First-principles data

At the r2SCAN level, the (11-20) surface of GaIn2NSb2 [P3m1] (film thickness 10.3 Å) shows a mean NN distance of 2.405 angstrom, a film thickness t from the outermost nuclear positions of 9.727 angstrom and a min. internuclear distance of 2.083 angstrom.
At the SCAN+rVV10 level, Fe3S4 [P63/m] shows a net magnetization of 1.5 Bohr magnetons per atom. When Fe3S4 (Fd-3m) is measured, the saturation moment per atom is 0.5343 μB (powder, 5 K, magnetometry).